First-principles data

According to r²SCAN+rVV10, P4S9 (tetraphosphorus nonasulfide) [P21/c] has a cell volume per atom of 24.9 Å³/atom. In the lab, P4S9 (P21/c) shows a volume of 25.03 Å³/atom (diffraction).
At the r²SCAN+U level, Fe2O2(TeO3) [P21/c] shows a cell volume per atom of 12.6 Å³/atom.